Formula; Space group; Case; Functional; Remark; Result; expt.
Cu3WAs2; P-4m2; -; DFT-PBEsol; -; E_form 0.10 eV per atom; -
BaSr3Ga4In4; Pm; -; DFT-PBEsol; -; density of states within about 0.4 eV of the Fermi energy 0.358 states/eV per atom; -
RbCrF6; R-3; -3.6% biaxial strain in the (0001) plane, other dimensions held; DFT-PBEsol; without LO-TO splitting; ω_max(Γ) 654 1/cm; -
CaCdSe2; R-3m; -; PBEsol+D3(BJ); -; calculated smallest direct gap 1.906 eV; -
Sr2Cu; Fm-3m; -; MACE-MPA-0 (machine-learned potential); -; E_form 0.06 eV per atom; -
HfV2Rh9; P-3m1; +0.8% biaxial strain in the (0001) plane; DFT-r2SCAN; -; strain component in the direction normal to (0001) -0.422 %; -
SrCd2Sn2; I4/mmm; -; DFT (LDA); without LO-TO splitting; ω_max(Γ) 179 1/cm; -
Sn3PtS6Se2; P3m1; -; r2SCAN0+SOC; -; calculated smallest direct gap 2.888 eV; -
rutile GeO2; -; +1.5% shear strain between [001] and [110]; DFT-PBEsol; without LO-TO splitting; ω_max(Γ) 817 1/cm; unstrained GeO2 (rutile-type, P42/mnm): highest zone-centre phonon 873 cm⁻¹ (300 K, micro-Raman spectroscopy)
CdPb3S2Se2; Pmm2; -; DFT-r2SCAN; -; mean atomic volume 26.4 A^3/atom; -
InAl3N4; Amm2; -; DFT-HSE06; -; calculated smallest direct gap 3.177 eV; -
B3GaP4; P3m1; -; DFT-PBEsol; -; "density of states within about 0.2 eV of the Fermi energy 0.110 states/eV per atom; Hill shear modulus 95.84 GPa; Young's modulus (Voigt–Reuss–Hill average) 231.7 GPa; second-order elastic constant C11 244.8 GPa; second-order elastic constant C12 82.18 GPa; second-order elastic constant C13 42.14 GPa"; -